{"compound": "perovskite NdScO3", "method": "HSE06, on the structure from r2SCAN", "ion-clamped dielectric constant from the HSE06 hybrid functional": 4.24}
{"compound": "chalcopyrite LiAlTe2", "method": "HSE06, on the structure from r2SCAN+rVV10", "ion-clamped dielectric constant from the HSE06 hybrid functional": 5.55}
{"compound": "zinc-blende AlP", "space_group": "F-43m", "method": "HSE06, on the structure from r2SCAN", "ion-clamped dielectric constant from the HSE06 hybrid functional": 7.21, "lab value": "electronic permittivity = 7.54"}
{"compound": "NaCuZrS3", "space_group": "No. 62", "method": "HSE06, on the structure from r2SCAN", "ion-clamped dielectric constant from the HSE06 hybrid functional": 6.21}
{"compound": "GaAl2N3", "space_group": "No. 8", "method": "HSE06, on the structure from r2SCAN", "ion-clamped dielectric constant from the HSE06 hybrid functional": 4.45}
{"compound": "ordered Ba0.8Sr0.2HfO3", "space_group": "No. 166", "method": "HSE06, on the structure from r2SCAN", "ion-clamped dielectric constant from the HSE06 hybrid functional": 4.06}
{"compound": "ordered Ga0.5Al0.5Sb", "space_group": "No. 160", "method": "HSE06, on the structure from r2SCAN+rVV10", "ion-clamped dielectric constant from the HSE06 hybrid functional": 11.74}
{"compound": "TiGe2O6", "space_group": "No. 136", "method": "HSE06, on the structure from r2SCANh", "ion-clamped dielectric constant from the HSE06 hybrid functional": 4.54}
{"compound": "zircon-type GdVO4", "method": "HSE06, on the structure from r2SCAN", "ion-clamped dielectric constant from the HSE06 hybrid functional": 3.83}
{"compound": "KTaS5", "space_group": "P21/c", "method": "HSE06, on the structure from r2SCANh", "ion-clamped dielectric constant from the HSE06 hybrid functional": 5.05}
{"compound": "Mg3VO4", "space_group": "Pm-3m", "method": "HSE06, on the structure from r2SCAN+U", "ion-clamped dielectric constant from the HSE06 hybrid functional": 3.51}
{"compound": "CaTi2O5", "space_group": "Cmcm", "method": "HSE06, on the structure from r2SCAN", "ion-clamped dielectric constant from the HSE06 hybrid functional": 4.63}